Relaxed structures from a DFT study of K on Sc's site in Sc2O3 (Ia-3)

They can include metastable forms and reference structures, such as a clean host or a free molecule. Learned potentials proposed many of the starting structures, and made any amorphous part.

A periodic cell (KO48Sc31, charge -2), relaxed in r2SCAN:
80
Lattice="0 0 -9.8336 0 9.8336 0 9.8336 0 0" pbc="T T T"
K 0.006 0.006 -9.83
Sc 7.372 7.022 -9.79
Sc 2.475 7.68 -9.801
O 3.476 1.275 -8.896
O 6.275 3.629 -8.905
O 1.396 6.134 -8.902
O 0.939 3.478 -8.56
O 8.23 8.417 -8.65
O 5.84 6.279 -8.529
O 4.059 8.436 -8.541
O 6.134 0.932 -8.438
O 8.642 1.605 -8.417
O 3.627 3.979 -8.447
O 8.536 5.776 -8.44
O 1.417 8.643 -8.232
Sc 4.887 2.441 -7.738
Sc 9.798 7.357 -7.683
Sc 7.679 0.035 -7.36
Sc 2.098 4.89 -7.394
Sc 7.01 4.889 -7.382
Sc 2.811 9.785 -7.376
Sc 9.785 2.46 -7.024
Sc 4.944 7.38 -7.015
O 1.274 0.939 -6.359
O 8.524 3.993 -6.282
O 3.632 5.844 -6.324
O 6.204 8.902 -6.278
O 3.978 1.386 -6.209
O 5.841 3.511 -6.204
O 0.929 6.276 -6.207
O 8.899 8.434 -6.139
O 1.386 3.628 -5.857
O 8.435 1.296 -5.777
O 6.321 6.201 -5.845
O 3.554 8.525 -5.844
Sc 4.916 -0.001 -4.919
Sc 2.441 2.097 -4.948
Sc 7.378 2.822 -4.891
Sc 4.915 4.916 -4.919
Sc 9.832 4.917 -4.919
Sc 2.453 7.011 -4.947
Sc 7.391 7.735 -4.891
Sc 9.832 9.832 -4.921
O 1.396 8.538 -4.06
O 6.278 1.308 -3.994
O 3.509 3.632 -3.994
O 8.444 6.205 -3.981
O 0.932 1.397 -3.701
O 3.627 0.931 -3.56
O 8.903 3.556 -3.631
O 1.306 5.84 -3.557
O 3.99 6.322 -3.635
O 5.854 8.446 -3.63
O 6.199 3.988 -3.514
O 8.557 8.893 -3.481
Sc 4.886 2.454 -2.824
Sc 0.045 7.373 -2.813
Sc 7.023 0.047 -2.462
Sc 2.821 4.945 -2.457
Sc 2.152 9.798 -2.478
Sc 7.732 4.942 -2.445
Sc 0.034 2.474 -2.155
Sc 4.943 7.392 -2.101
O 8.416 1.188 -1.604
O 1.294 4.058 -1.4
O 6.204 5.854 -1.391
O 1.185 8.232 -1.419
O 3.696 8.9 -1.399
O 5.773 1.398 -1.298
O 3.991 3.554 -1.31
O 8.891 6.353 -1.279
O 1.605 1.419 -1.192
O 8.434 3.697 -0.937
O 3.556 6.205 -0.933
O 6.354 8.558 -0.944
Sc 4.915 0 -0.003
Sc 7.356 2.153 -0.038
Sc 2.46 2.812 -0.049
Sc 4.915 4.917 -0.003
Sc 9.832 4.915 -0.003

A periodic cell (KO48Sc31, atomic moments summing to 1.7 μB), relaxed in r2SCAN with forces of up to 0.13 eV/Å left:
80
Lattice="0 0 -9.8336 0 9.8336 0 9.8336 0 0" pbc="T T T"
K 0.058 0.061 -9.769
Sc 7.376 7.034 -9.79
O 3.469 1.264 -8.904
O 6.268 3.632 -8.901
O 1.409 6.15 -8.883
O 8.263 8.438 -8.654
O 0.923 3.462 -8.565
O 5.848 6.286 -8.527
O 4.039 8.438 -8.536
O 6.158 0.947 -8.42
O 8.602 1.646 -8.404
O 3.621 3.979 -8.441
O 8.539 5.772 -8.432
O 1.425 8.601 -8.189
Sc 4.888 2.468 -7.721
Sc 9.751 7.323 -7.651
Sc 2.109 4.885 -7.36
Sc 7.011 4.891 -7.369
Sc 2.846 9.792 -7.342
Sc 7.669 9.826 -7.329
Sc 9.796 2.488 -6.981
Sc 4.945 7.361 -7.008
O 1.267 0.925 -6.364
O 8.527 3.994 -6.265
O 3.629 5.841 -6.318
O 6.202 8.891 -6.276
O 3.982 1.388 -6.209
O 5.842 3.511 -6.199
O 0.929 6.266 -6.197
O 8.896 8.429 -6.124
O 8.438 1.292 -5.798
O 1.391 3.62 -5.848
O 6.322 6.196 -5.838
O 3.564 8.525 -5.836
Sc 2.47 2.106 -4.941
Sc 7.363 2.82 -4.884
Sc 4.92 4.918 -4.911
Sc 9.829 4.926 -4.9
Sc 2.46 7.01 -4.938
Sc 7.383 7.716 -4.875
Sc 4.927 9.83 -4.905
Sc 9.828 9.813 -4.904
O 1.397 8.538 -4.053
O 6.289 1.3 -3.982
O 3.514 3.629 -3.988
O 8.443 6.206 -3.963
O 0.945 1.409 -3.679
O 3.634 0.929 -3.562
O 8.894 3.553 -3.627
O 3.991 6.319 -3.632
O 5.867 8.445 -3.624
O 6.199 3.989 -3.51
O 1.303 5.847 -3.542
O 8.566 8.897 -3.472
Sc 4.894 2.458 -2.819
Sc 0.038 7.372 -2.793
Sc 7.035 0.036 -2.458
Sc 2.82 4.944 -2.466
Sc 2.181 9.751 -2.502
Sc 7.722 4.953 -2.445
Sc 0.002 2.497 -2.161
Sc 4.955 7.384 -2.109
O 8.439 1.174 -1.567
O 1.294 4.037 -1.39
O 6.207 5.864 -1.384
O 1.173 8.262 -1.391
O 3.705 8.896 -1.399
O 5.78 1.396 -1.29
O 3.997 3.561 -1.304
O 8.896 6.352 -1.264
O 1.643 1.423 -1.228
O 8.43 3.699 -0.933
O 3.555 6.202 -0.937
O 6.359 8.563 -0.935
Sc 7.323 2.182 -0.077
Sc 2.488 2.841 -0.039
Sc 4.925 4.928 -0.001
Sc 9.815 4.924 -0.004
Sc 2.497 7.67 -0.002
Sc 4.925 9.823 -0.015

A periodic cell (KO48Sc31, charge +2, atomic moments summing to 3.4 μB), relaxed in r2SCAN:
80
Lattice="0 0 -9.8336 0 9.8336 0 9.8336 0 0" pbc="T T T"
Sc 7.344 6.996 -9.8
Sc 2.531 7.638 -9.793
O 3.464 1.262 -8.916
O 6.269 3.635 -8.899
O 1.413 6.146 -8.882
O 0.918 3.465 -8.576
O 8.205 8.43 -8.617
O 5.84 6.28 -8.532
O 4.034 8.439 -8.542
O 6.144 0.952 -8.423
O 8.615 1.621 -8.433
O 3.617 3.971 -8.448
O 8.538 5.798 -8.441
O 1.402 8.617 -8.215
Sc 4.88 2.478 -7.712
Sc 9.79 7.299 -7.64
Sc 2.122 4.879 -7.359
Sc 7.007 4.891 -7.362
Sc 7.632 0.047 -7.302
Sc 2.833 9.796 -7.348
Sc 9.795 2.489 -7.002
Sc 4.938 7.358 -7.012
O 1.259 0.92 -6.37
O 8.529 3.993 -6.281
O 3.631 5.84 -6.322
O 6.195 8.893 -6.274
O 3.971 1.389 -6.217
O 5.841 3.514 -6.203
O 0.937 6.271 -6.199
O 8.879 8.419 -6.151
O 1.388 3.618 -5.865
O 8.439 1.293 -5.801
O 6.319 6.201 -5.844
O 3.552 8.53 -5.844
Sc 2.477 2.124 -4.955
Sc 0 -0.001 -4.918
Sc 4.916 0 -4.919
Sc 7.358 2.822 -4.896
Sc -0.001 4.916 -4.917
Sc 4.916 4.916 -4.921
Sc 2.474 7.008 -4.944
Sc 7.354 7.712 -4.882
O 6.279 1.303 -3.995
O 3.514 3.634 -3.994
O 8.443 6.216 -3.975
O 1.395 8.539 -4.039
O 0.951 1.414 -3.69
O 3.635 0.939 -3.565
O 8.893 3.561 -3.64
O 1.303 5.842 -3.555
O 3.992 6.318 -3.634
O 5.859 8.444 -3.619
O 6.201 3.992 -3.517
O 8.572 8.913 -3.471
Sc 4.894 2.473 -2.827
Sc 0.036 7.346 -2.836
Sc 7 0.037 -2.491
Sc 2.82 4.939 -2.476
Sc 7.712 4.954 -2.48
Sc 2.195 9.787 -2.534
Sc 0.043 2.532 -2.2
Sc 4.952 7.356 -2.123
O 8.43 1.216 -1.624
O 1.291 4.035 -1.396
O 6.214 5.861 -1.393
O 1.214 8.215 -1.406
O 3.687 8.882 -1.416
O 5.796 1.393 -1.296
O 3.992 3.553 -1.306
O 8.913 6.367 -1.263
O 1.621 1.403 -1.219
O 8.419 3.687 -0.956
O 3.56 6.196 -0.942
O 6.372 8.573 -0.921
K 9.831 -0.001 -0.001
Sc 7.3 2.196 -0.049
Sc 2.486 2.834 -0.04
Sc 4.916 4.918 -0.001
Sc 9.832 4.917 -0.002
Sc 4.915 9.832 -0.003

A periodic cell (KO48Sc31, charge -1, atomic moments summing to 0.9 μB), relaxed in r2SCAN:
80
Lattice="0 0 -9.8336 0 9.8336 0 9.8336 0 0" pbc="T T T"
Sc 7.365 7.017 -9.794
Sc 2.484 7.673 -9.804
O 3.474 1.272 -8.899
O 6.274 3.631 -8.903
O 1.402 6.137 -8.899
O 0.936 3.479 -8.564
O 8.226 8.417 -8.639
O 5.84 6.279 -8.53
O 4.051 8.435 -8.543
O 6.135 0.935 -8.433
O 8.639 1.607 -8.419
O 3.625 3.979 -8.446
O 8.537 5.782 -8.438
O 1.416 8.637 -8.229
Sc 4.885 2.449 -7.734
Sc 9.798 7.346 -7.674
Sc 2.104 4.887 -7.385
Sc 7.01 4.891 -7.376
Sc 2.816 9.789 -7.371
Sc 7.669 0.04 -7.349
Sc 9.789 2.466 -7.021
Sc 4.943 7.375 -7.015
O 1.271 0.935 -6.359
O 8.526 3.993 -6.282
O 3.632 5.844 -6.323
O 6.202 8.901 -6.278
O 3.977 1.387 -6.211
O 5.84 3.513 -6.204
O 0.931 6.275 -6.205
O 8.896 8.43 -6.14
O 1.388 3.626 -5.858
O 8.435 1.296 -5.784
O 6.319 6.201 -5.844
O 3.553 8.526 -5.845
Sc 2.45 2.103 -4.951
Sc 4.916 -0.001 -4.919
Sc 9.832 -0.001 -4.92
Sc 7.371 2.822 -4.892
Sc 4.915 4.917 -4.918
Sc 9.832 4.917 -4.919
Sc 2.459 7.011 -4.945
Sc 7.381 7.73 -4.888
O 1.395 8.538 -4.056
O 6.278 1.307 -3.994
O 3.51 3.632 -3.995
O 8.443 6.207 -3.98
O 0.935 1.402 -3.699
O 3.629 0.932 -3.561
O 8.9 3.558 -3.633
O 1.305 5.84 -3.556
O 3.991 6.321 -3.635
O 5.855 8.445 -3.628
O 6.199 3.989 -3.515
O 8.561 8.897 -3.481
Sc 4.887 2.459 -2.824
Sc 0.043 7.367 -2.816
Sc 7.017 0.044 -2.468
Sc 2.822 4.944 -2.462
Sc 7.727 4.946 -2.453
Sc 2.162 9.791 -2.489
Sc 0.033 2.486 -2.164
Sc 4.945 7.384 -2.105
O 8.416 1.195 -1.608
O 1.293 4.051 -1.401
O 6.205 5.855 -1.391
O 1.191 8.228 -1.419
O 3.697 8.898 -1.404
O 5.78 1.399 -1.297
O 3.991 3.553 -1.309
O 8.894 6.353 -1.275
O 1.607 1.417 -1.2
O 8.429 3.696 -0.939
O 3.556 6.203 -0.935
O 6.357 8.561 -0.94
K 0 0.001 0
Sc 4.916 0 -0.003
Sc 7.347 2.161 -0.037
Sc 2.466 2.817 -0.045
Sc 4.915 4.916 -0.003
Sc 9.832 4.916 -0.003

A periodic cell (KO48Sc31, charge +1, atomic moments summing to 0.9 μB), relaxed in r2SCAN with forces of up to 0.67 eV/Å left:
80
Lattice="0 0 -9.8336 0 9.8336 0 9.8336 0 0" pbc="T T T"
Sc 7.293 6.996 -9.823
Sc 2.738 7.565 -9.701
O 1.546 9.3 -8.955
O 3.564 1.325 -8.918
O 6.304 3.599 -8.947
O 1.331 6.325 -8.883
O 8.235 8.343 -8.661
O 8.801 1.428 -8.58
O 0.947 3.568 -8.603
O 5.79 6.261 -8.563
O 6.189 0.916 -8.482
O 3.63 4.005 -8.48
O 8.475 5.706 -8.523
O 4.048 8.442 -8.503
Sc 4.935 2.468 -7.788
O 1.26 8.619 -7.79
Sc 9.551 7.161 -7.599
Sc 7.739 0.017 -7.423
Sc 2.114 4.918 -7.408
Sc 6.982 4.852 -7.408
Sc 2.913 0.088 -7.348
Sc 9.809 2.417 -7.146
Sc 4.957 7.365 -6.995
O 1.303 0.919 -6.372
O 8.544 3.954 -6.362
O 3.618 5.883 -6.32
O 6.215 8.906 -6.304
O 4.004 1.421 -6.237
O 5.849 3.514 -6.228
O 0.921 6.273 -6.191
O 8.904 8.414 -6.102
O 1.412 3.613 -5.941
O 6.334 6.203 -5.882
O 8.478 1.28 -5.847
O 3.529 8.569 -5.825
Sc 4.946 0.019 -4.963
Sc 2.464 2.149 -4.993
Sc 0.024 4.824 -4.976
Sc 4.921 4.918 -4.951
Sc 9.823 0.027 -4.902
Sc 7.402 2.803 -4.946
Sc 2.461 7.039 -4.925
Sc 7.336 7.749 -4.915
O 8.419 6.163 -4.051
O 6.292 1.312 -4.041
O 3.53 3.641 -4.034
O 1.386 8.529 -3.754
O 0.976 1.442 -3.725
O 8.901 3.54 -3.669
O 3.969 6.31 -3.651
O 5.81 8.456 -3.653
O 3.677 0.988 -3.586
O 6.219 3.996 -3.555
O 1.287 5.806 -3.584
O 8.534 8.871 -3.475
Sc 9.738 7.232 -3.02
Sc 4.937 2.494 -2.85
Sc 2.245 0.168 -2.552
Sc 6.958 0.062 -2.52
Sc 2.814 4.887 -2.508
Sc 7.716 4.898 -2.497
Sc 0.023 2.484 -2.156
Sc 4.919 7.367 -2.151
O 8.363 1.233 -1.707
O 1.302 4.033 -1.42
O 6.216 5.861 -1.446
O 3.459 8.801 -1.357
O 5.755 1.378 -1.327
O 3.965 3.516 -1.343
O 9.003 6.508 -1.299
O 1.482 1.318 -1.117
O 8.452 3.741 -0.962
O 3.557 6.156 -0.962
O 6.286 8.554 -0.974
K 9.525 9.279 -0.665
Sc 7.422 2.114 -0.071
Sc 2.433 2.781 -0.053
Sc 4.941 4.843 -0.05
Sc 0.02 4.939 -0.063
Sc 4.931 0.04 -0.021

A periodic cell (KO48Sc31, charge -2), relaxed in r2SCAN:
80
Lattice="0 0 -9.8336 0 9.8336 0 9.8336 0 0" pbc="T T T"
Sc 4.914 4.917 -9.828
Sc 4.912 9.797 -9.82
O 3.713 1.429 -9.124
O 6.313 3.612 -8.901
O 1.4 6.14 -8.918
O 8.348 8.523 -8.894
O 4.077 8.251 -8.686
O 8.9 1.379 -8.552
O 1.116 8.712 -8.616
O 0.938 3.502 -8.54
O 8.546 5.817 -8.466
O 5.888 6.266 -8.54
O 6.221 0.918 -8.435
O 3.626 4.009 -8.439
Sc 4.906 2.436 -7.739
Sc 9.798 7.348 -7.746
Sc 7.726 -0.001 -7.378
Sc 2.104 4.918 -7.376
Sc 7.012 4.918 -7.377
K 2.718 9.831 -7.377
Sc 9.797 2.486 -7.01
Sc 4.908 7.398 -7.016
O 8.546 4.018 -6.29
O 3.627 5.828 -6.314
O 6.221 8.915 -6.319
O 5.888 3.569 -6.216
O 0.939 6.334 -6.213
O 8.9 8.453 -6.203
O 1.116 1.12 -6.141
O 4.078 1.581 -6.071
O 8.347 1.31 -5.862
O 6.313 6.223 -5.853
O 1.4 3.693 -5.836
O 3.714 8.404 -5.631
Sc 4.911 0.037 -4.934
Sc 9.8 0.052 -4.9
Sc 2.456 2.134 -4.912
Sc 7.36 2.835 -4.913
Sc 0.01 4.938 -4.918
Sc 4.914 4.917 -4.927
Sc 2.487 7.022 -4.91
Sc 7.363 7.748 -4.921
O 6.327 1.313 -3.952
O 3.523 3.649 -3.965
O 8.427 6.212 -3.988
O 1.374 8.562 -4.025
O 0.928 1.393 -3.553
O 8.904 3.531 -3.621
O 3.995 6.286 -3.614
O 5.87 8.45 -3.622
O 3.62 0.954 -3.493
O 6.205 3.991 -3.52
O 1.287 5.862 -3.512
O 8.529 8.899 -3.515
Sc 4.916 2.454 -2.805
Sc 9.831 7.389 -2.842
Sc 2.096 0.001 -2.461
Sc 7.008 0.001 -2.46
Sc 2.818 4.916 -2.46
Sc 7.735 4.916 -2.462
Sc 9.83 2.445 -2.08
Sc 4.917 7.38 -2.116
O 8.528 0.937 -1.406
O 1.287 3.969 -1.409
O 6.205 5.84 -1.402
O 0.927 8.442 -1.37
O 3.62 8.881 -1.427
O 5.87 1.386 -1.298
O 3.995 3.546 -1.306
O 8.903 6.301 -1.302
O 3.523 6.185 -0.958
O 6.327 8.522 -0.97
O 1.373 1.273 -0.895
O 8.427 3.622 -0.935
Sc 7.362 2.087 0.001
Sc 2.487 2.813 -0.009
Sc 0.01 4.896 -0.004
Sc 7.36 6.999 -0.011
Sc 2.455 7.7 -0.013
Sc 9.801 9.782 -0.023

A periodic cell (KO48Sc31), relaxed in r2SCAN with forces of up to 0.12 eV/Å left:
80
Lattice="0 0 -9.8336 0 9.8336 0 9.8336 0 0" pbc="T T T"
Sc 4.943 4.92 -9.821
O 3.724 1.44 -9.151
O 6.306 3.626 -8.901
O 8.408 8.527 -8.916
O 1.379 6.343 -8.843
O 4.071 8.228 -8.712
O 8.809 1.472 -8.602
O 0.934 3.563 -8.569
O 3.619 4.022 -8.456
O 5.904 6.276 -8.53
O 6.213 0.914 -8.431
O 8.561 5.83 -8.439
O 0.76 9.352 -7.936
Sc 4.916 2.452 -7.742
Sc 9.739 7.327 -7.643
K 2.956 0 -7.375
Sc 7.739 0 -7.376
Sc 2.105 4.916 -7.378
Sc 7.017 4.916 -7.375
Sc 9.738 2.507 -7.11
Sc 4.914 7.379 -7.008
O 0.761 0.482 -6.814
O 8.56 4.002 -6.311
O 3.618 5.806 -6.297
O 6.213 8.917 -6.323
O 5.903 3.557 -6.22
O 0.933 6.269 -6.183
O 8.809 8.363 -6.15
O 4.07 1.605 -6.04
O 1.379 3.491 -5.91
O 8.408 1.306 -5.836
O 6.306 6.207 -5.85
O 3.723 8.394 -5.6
Sc 4.944 0.023 -4.912
Sc 7.371 2.815 -4.917
Sc 0.018 4.891 -4.898
Sc 4.943 4.913 -4.93
Sc 2.502 7.006 -4.887
Sc 7.34 7.693 -4.892
Sc 9.754 9.771 -4.877
Sc 2.578 2.192 -4.835
O 3.54 3.654 -3.952
O 8.467 6.192 -3.969
O 1.374 8.535 -3.956
O 6.348 1.302 -3.944
O 0.95 1.374 -3.737
O 8.905 3.52 -3.632
O 4.012 6.271 -3.613
O 5.889 8.458 -3.616
O 3.647 0.974 -3.455
O 6.22 3.985 -3.52
O 1.299 5.842 -3.502
O 8.556 8.868 -3.492
Sc 4.964 2.458 -2.774
Sc 0.02 7.359 -2.78
Sc 2.12 0.001 -2.461
Sc 7.03 0 -2.459
Sc 2.833 4.916 -2.459
Sc 7.737 4.917 -2.459
Sc 0.02 2.476 -2.138
Sc 4.963 7.375 -2.144
O 3.645 8.86 -1.465
O 8.556 0.966 -1.426
O 1.298 3.992 -1.417
O 6.219 5.848 -1.397
O 5.888 1.376 -1.301
O 4.012 3.562 -1.305
O 8.906 6.312 -1.285
O 0.951 8.459 -1.181
O 1.372 1.296 -0.965
O 3.539 6.179 -0.967
O 6.348 8.53 -0.972
O 8.467 3.641 -0.95
Sc 2.579 7.642 -0.083
Sc 9.753 0.063 -0.041
Sc 7.34 2.14 -0.026
Sc 2.5 2.825 -0.034
Sc 0.018 4.942 -0.018
Sc 7.373 7.017 -0.001
Sc 4.942 9.809 -0.007

A periodic cell (KO48Sc31, charge +2), relaxed in r2SCAN with forces of up to 0.34 eV/Å left:
80
Lattice="0 0 -9.8336 0 9.8336 0 9.8336 0 0" pbc="T T T"
Sc 2.453 7.733 -9.809
Sc 4.91 9.824 -9.763
O 3.733 1.484 -9.156
O 6.32 3.642 -8.922
O 1.4 6.141 -8.906
O 8.329 8.523 -8.874
O 8.933 1.35 -8.575
O 0.938 3.514 -8.609
O 5.841 6.337 -8.565
O 3.941 8.424 -8.559
O 1.076 8.713 -8.633
O 3.633 4.029 -8.462
O 8.531 5.817 -8.494
O 6.25 0.959 -8.414
Sc 4.921 2.463 -7.755
Sc 9.789 7.323 -7.738
K 2.244 0.537 -7.517
Sc 2.107 4.879 -7.438
Sc 6.977 4.954 -7.423
Sc 7.734 9.824 -7.408
Sc 9.632 2.682 -7.166
Sc 4.902 7.41 -7.146
O 8.503 4.073 -6.325
O 3.624 5.907 -6.346
O 6.139 8.917 -6.321
O 5.888 3.566 -6.227
O 0.927 6.209 -6.21
O 8.914 8.48 -6.153
O 4 1.567 -6.094
O 1.323 3.402 -5.951
O 8.58 1.348 -5.899
O 6.29 6.24 -5.903
O 3.394 8.633 -5.549
O 2.123 9.281 -5.295
Sc 4.964 4.944 -4.953
Sc 5 0.169 -4.933
Sc 7.365 2.856 -4.929
Sc 9.801 4.888 -4.904
Sc 2.459 6.805 -4.938
Sc 7.305 7.703 -4.938
Sc 9.597 0.038 -4.764
Sc 2.582 2.214 -4.794
O 1.588 8.636 -4.062
O 6.401 1.319 -3.998
O 3.53 3.714 -3.975
O 8.412 6.175 -4
O 0.961 1.357 -3.692
O 3.983 6.309 -3.655
O 5.839 8.483 -3.661
O 8.892 3.506 -3.648
O 6.218 3.999 -3.56
O 1.268 5.892 -3.537
O 8.535 8.849 -3.484
O 3.705 1.019 -3.449
Sc 4.981 2.504 -2.758
Sc 9.75 7.281 -2.765
Sc 7.699 4.896 -2.455
Sc 6.978 -0.001 -2.423
Sc 2.823 4.966 -2.427
Sc 2.199 0.111 -2.343
Sc 9.827 2.457 -2.123
Sc 4.905 7.411 -2.126
O 8.533 0.939 -1.455
O 1.287 3.987 -1.465
O 0.967 8.466 -1.49
O 6.196 5.862 -1.423
O 3.639 8.911 -1.37
O 5.892 1.402 -1.3
O 4.004 3.596 -1.334
O 8.88 6.309 -1.301
O 8.448 3.618 -0.966
O 3.527 6.23 -0.955
O 6.307 8.537 -0.966
O 1.365 1.296 -0.906
Sc 2.506 2.858 -0.069
Sc 9.754 9.747 -0.093
Sc 7.37 2.107 -0.022
Sc 0.013 4.913 -0.041
Sc 4.917 4.938 -0.024
Sc 7.341 7.02 -0.022

A periodic cell (KO48Sc31, charge +4), relaxed in r2SCAN with forces of up to 0.35 eV/Å left:
80
Lattice="0 0 -9.8336 0 9.8336 0 9.8336 0 0" pbc="T T T"
Sc 7.427 2.12 -9.806
Sc 0.007 4.877 -9.831
Sc 2.328 7.657 -9.83
O 3.874 1.546 -9.309
O 6.34 3.633 -8.898
O 1.388 6.104 -8.876
O 8.335 8.534 -8.891
O 5.863 6.339 -8.564
O 1.036 8.666 -8.575
O 8.938 1.36 -8.522
O 0.968 3.46 -8.534
O 8.532 5.811 -8.461
O 6.258 0.92 -8.404
O 3.656 4.019 -8.427
O 3.676 8.346 -8.058
K 2.336 0.615 -7.843
Sc 4.962 2.479 -7.751
Sc 9.766 7.285 -7.661
Sc 2.136 4.883 -7.359
Sc 7.057 4.876 -7.382
Sc 7.722 9.801 -7.328
Sc 9.779 2.508 -7.002
Sc 5.087 7.235 -6.971
O 3.383 8.527 -6.649
O 8.537 3.982 -6.286
O 3.663 5.862 -6.286
O 6.19 8.853 -6.274
O 5.858 3.516 -6.193
O 0.937 6.269 -6.191
O 8.89 8.404 -6.155
O 4.015 1.516 -6.146
O 1.091 1.106 -6.034
O 8.372 1.259 -5.807
O 1.414 3.652 -5.83
O 6.377 6.136 -5.826
Sc 4.986 0.115 -4.947
Sc 7.379 2.821 -4.884
Sc 4.919 4.894 -4.878
Sc 9.83 4.895 -4.885
Sc 2.402 6.98 -4.928
Sc 7.379 7.69 -4.862
Sc 2.459 2.125 -4.845
Sc 9.809 9.788 -4.832
O 6.316 1.282 -3.993
O 8.451 6.182 -3.952
O 1.506 8.555 -4.029
O 3.535 3.64 -3.947
O 3.973 6.358 -3.65
O 8.909 3.501 -3.615
O 1.314 5.867 -3.56
O 5.804 8.469 -3.641
O 3.672 0.904 -3.499
O 0.971 1.346 -3.508
O 6.208 3.954 -3.503
O 8.55 8.842 -3.468
Sc 4.918 2.476 -2.772
Sc 0.015 7.328 -2.805
Sc 2.82 4.949 -2.465
Sc 7.048 9.822 -2.481
Sc 7.73 4.9 -2.448
Sc 2.18 9.818 -2.397
Sc 0.016 2.458 -2.09
Sc 4.903 7.39 -2.096
O 8.552 0.936 -1.413
O 1.298 3.989 -1.425
O 6.2 5.873 -1.421
O 5.932 1.398 -1.294
O 4.015 3.599 -1.325
O 8.929 6.283 -1.283
O 0.96 8.418 -1.349
O 3.645 8.867 -1.178
O 6.367 8.538 -0.978
O 8.446 3.611 -0.928
O 3.509 6.212 -0.93
O 1.413 1.262 -0.849
Sc 2.489 2.891 -0.078
Sc 9.755 9.768 -0.061
Sc 5.059 0.059 -0.038
Sc 4.929 4.93 -0.015
Sc 7.389 6.985 -0.041

A periodic cell (KO48Sc31, charge -1, atomic moments summing to 0.9 μB), relaxed in r2SCAN with forces of up to 0.14 eV/Å left:
80
Lattice="0 0 -9.8336 0 9.8336 0 9.8336 0 0" pbc="T T T"
O 3.714 1.424 -9.121
O 6.315 3.623 -8.904
O 1.392 6.15 -8.915
O 8.373 8.53 -8.904
O 4.068 8.245 -8.674
O 8.903 1.382 -8.553
O 1.135 8.73 -8.602
O 0.941 3.506 -8.541
O 3.629 4.01 -8.451
O 8.536 5.822 -8.456
O 5.88 6.285 -8.542
O 6.223 0.92 -8.445
Sc 4.921 2.454 -7.782
Sc 9.794 7.333 -7.727
K 2.725 0.01 -7.379
Sc 7.728 0.001 -7.378
Sc 2.109 4.917 -7.379
Sc 7.012 4.916 -7.377
Sc 9.794 2.492 -7.019
Sc 4.912 7.38 -6.994
O 8.531 4.014 -6.292
O 3.627 5.823 -6.305
O 6.221 8.908 -6.318
O 5.867 3.536 -6.212
O 0.941 6.329 -6.212
O 8.902 8.453 -6.205
O 1.133 1.113 -6.145
O 4.074 1.591 -6.084
O 8.361 1.305 -5.862
O 6.313 6.206 -5.853
O 1.389 3.691 -5.839
O 3.712 8.414 -5.636
Sc 4.927 0.005 -4.911
Sc 9.799 0.04 -4.89
Sc 2.417 2.147 -4.88
Sc 7.363 2.822 -4.901
Sc 0.003 4.936 -4.913
Sc 4.91 4.913 -4.916
Sc 2.477 7.021 -4.907
Sc 7.371 7.737 -4.922
O 6.323 1.302 -3.953
O 3.52 3.643 -3.964
O 8.427 6.21 -3.983
O 1.376 8.561 -4.018
O 0.924 1.394 -3.554
O 8.9 3.53 -3.624
O 3.99 6.282 -3.615
O 5.878 8.443 -3.622
O 3.623 0.958 -3.508
O 6.204 3.985 -3.52
O 1.285 5.864 -3.515
O 8.531 8.893 -3.517
Sc 4.92 2.455 -2.798
Sc 9.828 7.38 -2.834
Sc 2.104 0.003 -2.462
Sc 2.809 4.916 -2.46
Sc 7.73 4.917 -2.46
Sc 7.018 9.832 -2.46
Sc 9.828 2.457 -2.083
Sc 4.918 7.376 -2.123
O 8.532 0.941 -1.406
O 1.285 3.972 -1.405
O 6.204 5.849 -1.402
O 0.929 8.442 -1.356
O 3.624 8.879 -1.423
O 5.877 1.386 -1.298
O 3.991 3.551 -1.307
O 8.902 6.302 -1.297
O 3.521 6.189 -0.96
O 6.328 8.526 -0.965
O 1.377 1.273 -0.901
O 8.427 3.626 -0.937
Sc 7.372 2.095 -0.003
Sc 2.478 2.814 -0.014
Sc 0.006 4.898 -0.005
Sc 4.913 4.925 -0.003
Sc 7.366 7.004 -0.017
Sc 2.442 7.688 -0.032
Sc 4.922 9.815 -0.006
Sc 9.793 9.809 -0.037
